Simulation summary

DFT-r2SCAN gives Y$_{2}$Zn$_{17}$ [R-3m, No. 166] a ΔH$_{f}$ of -0.29 eV atom⁻¹. When it is measured, the formation enthalpy is -533 kJ/mol (298 K, Zn vapour pressure).
DFT-r2SCAN gives FeCo6Al5 [P4/mmm] a ρ$_{calc}$ of 6.62 g/cc, a formation energy ΔE$_{cp}$ relative to the most competing phases of 14 meV/atom, an energy of cohesion of 4.72 eV atom⁻¹ and a Fermi-level density of states of 0.25 per eV per atom.
r2SCAN+rVV10 predicts that Bi$_{4}$InSe$_{7}$ [P3m1, No. 156] has a net magnetic moment μ of 0.00 μ_B/atom.
the study of a defect (r2SCAN, against HSE06's band edges) predicts that interstitial hydrogen in AgHg$_{2}$GaS$_{4}$ [I-42m, No. 121] has a defect formation enthalpy at mid-gap E$_{F}$ under the growth conditions most favourable to the defect of 0.63 eV.
DFT-r2SCAN gives the (10-10) surface plane of Cd$_{5}$ZnO$_{6}$ [P31m, No. 157] a surface energy per unit area of 0.96 J/m2.
r2SCAN+rVV10 gives YCuIn$_{2}$ [Cmcm, No. 63] an elastic shear modulus of 42 GPa and an elastic modulus (E) of 108 GPa.
DFT-r2SCAN gives K$_{2}$PtAs$_{2}$ [Cmcm, No. 63] a ρ$_{calc}$ of 4.99 g/cc, a formation energy ΔE$_{cp}$ relative to the most competing phases of 6 meV/atom and an energy of cohesion of 3.25 eV atom⁻¹.
HSE06+D3 predicts that Sm$_{3}$Au$_{3}$Bi$_{4}$ [I-43d, No. 220] has a ρ$_{calc}$ of 12.59 g/cc and a formation energy ΔE$_{cp}$ relative to the most competing phases of -66 meV/atom.